Computed values

According to r2SCAN, Al7Sb (P-6m2) has a near-Fermi-level density of states (DOS, window half-width ≈ 0.2 eV) of 0.460 states/eV per atom. At the HSE06 level, ZnSiAsSb (Cc, monoclinic) shows an enthalpy of formation of -0.1 eV per atom. At the r2SCAN level, B4PAs2Sb (Pmm2, orthorhombic) shows a density of 5.068 g/cm^3, an average nearest-neighbour interatomic distance of 2.037 Å, a cell length a of 3.420 Å, a b-axis lattice constant of 6.856 Å, a lattice parameter c of 4.833 Å and an average distance from the B site to its 4 nearest neighbors of 2.099 Å. According to r2SCAN, cadmium pyrotantalate (Fd-3m, cubic) has a static relative permittivity of 118. According to MS-B86bl, ZrMn2 (I4/mmm, tetragonal) has a near-Fermi-level density of states (DOS, window half-width ≈ 0.2 eV) of 1.131 states/eV per atom and a Fermi-surface average of v_F of 2.874 10⁵ m/s. At the PBEsol level, SrRuGa (P4/nmm, tetragonal) shows a min. optical phonon freq. at Γ (imag. as negative) of 89.79 cm-1, a ρ_ph(300 K) in the ab plane of 40.85 micro-ohm cm, a c-axis ρ_e-ph at 300 K of 95.28 micro-ohm cm, an electron-phonon coupling constant λ of 0.427 and an electron mean free path (EMFP) at 300 K of 4.087 nm. At the PBEsol level, AgRh2Si (P4/mmm, tetragonal) shows a min. optical phonon freq. at Γ (imag. as negative) of 99.66 cm-1, a ρ_ph(300 K) in the ab plane of 7.303 micro-ohm cm, a c-axis ρ_e-ph at 300 K of 12.80 micro-ohm cm, an electron-phonon coupling constant λ of 0.237 and an electron mean free path (EMFP) at 300 K of 15.55 nm. At the LDA level, NaMg3ZnPAs2 (Pmm2) (remark: doubtful) shows an orientationally averaged effective hole mass (harmonic average) of 0.300 m_e. At the PET-OMAD-S (machine-learned potential) level, RuPt2Cd (P4/mmm) (remark: without LO-TO splitting) shows an ω_max(Γ) of 212 cm-1. At the PBEsol level, CaMoSe4 (I41/a) (on the lattice of SrMoSe4) (remark: without LO-TO splitting) shows an ω_max(Γ) of 334 cm-1. At the r2SCAN level, Mo3Pt (P2/m, monoclinic) shows a min. optical phonon freq. at Γ (imag. as negative) of 77.33 cm-1. At the HSE06 level, LaCuS2 (P3m1, trigonal) ([0001]–[1-100] shear strain: +2.25%) shows a min. optical phonon freq. at Γ (imag. as negative) of 43.30 cm-1. At the PBEsol on HSE06 bands + spin-orbit coupling level, ScAlN2 (I41/amd, tetragonal) shows an electron mobility averaged over all directions at 300 K of 154.3 cm2/V·s, a μ_n (⊥ c, T = 300 K) of 132.3 cm2/V·s, an electron mobility along the c axis at 300 K of 198.4 cm2/V·s, a 300 K electron mobility averaged within the strain plane of 132.3 cm2/V·s, a cross-plane electron mobility (normal to the strained plane, 300 K) of 198.4 cm2/V·s and a μ_h (300 K, directional average) of 91.35 cm2/V·s. At the r2SCAN+D3(BJ) level, Ga2TeSe (P-6m2, hexagonal) (+2.4% [11-20] uniaxial strain) shows a total energy per atom referenced to zero strain of 3.805 meV atom⁻¹ and a uniaxial tensile stress (negative in compression) of 1.813 GPa. According to r2SCAN, Ba2SrRuSe6 (R-3, rhombohedral) (remark: doubtful; without LO-TO splitting) has an ω_max(Γ) of 217 cm-1. At the HSEsol level, WPtAg (P4/nmm, tetragonal) (-2.4% (001) biaxial strain) shows a near-Fermi-level density of states (DOS, window half-width ≈ 0.2 eV) of 0.385 states/eV per atom, a total energy per atom referenced to zero strain of 21.31 meV atom⁻¹ and an average in-plane stress (tensile positive) of -9.079 GPa. According to PBEsol+DMFT, NbVCu2Ge4 (P4mm) has a largest local d moment surviving at long times in the paramagnet of 0.217 μ_B, a highest instantaneous on-site magnetic moment of the d electrons of 1.878 μ_B and a quasiparticle mass renormalization of 1.188. According to MACE-MPA-0 (machine-learned potential), WPdNi2 (I-4m2, tetragonal) has a G_VRH of 91.58 GPa, an E_VRH of 243.7 GPa, an elastic constant C11 of 299.6 GPa, an elastic constant C12 of 224.3 GPa, an elastic constant C13 of 183.9 GPa and an elastic constant C33 of 376.3 GPa. According to PBEsol, KInSe2 (I-4m2, tetragonal) has an elastic constant C13 of 16.57 GPa, an elastic constant C33 of 50.48 GPa, an elastic constant C44 of 10.59 GPa, a Hill-averaged Poisson ratio of 0.311, a v_L (polycrystal) of 3.244 km/s and a transverse acoustic velocity v_T in polycrystalline form of 1.699 km/s. According to LDA, MoRu3Si4 (R3, rhombohedral) has a near-Fermi-level density of states (DOS, window half-width ≈ 0.2 eV) of 0.611 states/eV per atom. At the HSE06 level, SrMg2InSn (I4mm, tetragonal) (remark: doubtful: it includes the strain energy of another functional's geometry) shows an enthalpy of formation of -0.4 eV per atom. At the SevenNet-l3i5 (machine-learned potential) level, Au3Co2NiO6 (C2/m, monoclinic) (remark: not the ground state; doubtful: the cell and its end members may not have kept one structure) shows a ΔE_mix vs. R-3m AuCoO2 and R-3m AuNiO2 of -26.31 meV atom⁻¹. At the EAM (force field) level, NiPt3 (Pmmm) shows a min. optical phonon freq. at Γ (imag. as negative) of 71.62 cm-1. According to PBEsol, SrIrZn2 (R3m, rhombohedral) has an average volume per atom of 22 Å^3/atom. According to TPSSh, SrNbNO2 (P4mm, tetragonal) has a calculated band gap of 2.6 eV. In the lab, SrNbNO2 (alloy, I4/mcm) shows a band gap of 1.9 eV (optical absorption edge). According to r2SCAN, Cs2SnF3Br (I4mm, tetragonal) has a density of 4.102 g/cm^3, an average nearest-neighbour interatomic distance of 2.695 Å, a cell length a of 4.525 Å, a lattice parameter c of 20.62 Å and a mean distance between the F site and its first-shell neighbors of 2.243 Å. According to PET-MAD-S 1.6 (machine-learned potential), Cs4Li4Te3S (I4mm, tetragonal) has an average volume per atom of 33 Å^3/atom. At the optB86b-vdW level, Si2Sb2Te5Se (P1) shows an enthalpy of formation of -0.1 eV per atom. According to HSE06, BaZnF5 (C2/c, monoclinic) has a near-Fermi-level density of states (DOS, window half-width ≈ 0.4 eV) of 0.378 states/eV per atom. At the PBEsol level, tin disulfide (Fd-3m, cubic) ([001]–[110] shear strain: +3.6%) (remark: doubtful) shows an ε_∞ (isotropic average) of 7.344 and a polarization-averaged long-wavelength refractive index of 2.710. When unstrained SnS2 (P-3m1) is measured, the electronic permittivity is 7.6 (in the basal plane) and the refractive index is 2.85 (at 589 nm, middle principal value). According to PET-MAD-S 1.6 (machine-learned potential), RbKN2F (C2/m, monoclinic) has an average volume per atom of 20 Å^3/atom. At the r2SCAN level, Pd2InF8 (C2/m, monoclinic) (+1% [010] uniaxial strain) shows a cell length a of 8.975 Å, a b-axis lattice constant of 6.929 Å, a lattice parameter c of 4.926 Å, a density of 5.289 g/cm^3, an average nearest-neighbour interatomic distance of 1.972 Å and a minimum distance from In to its nearest neighbors of 2.063 Å.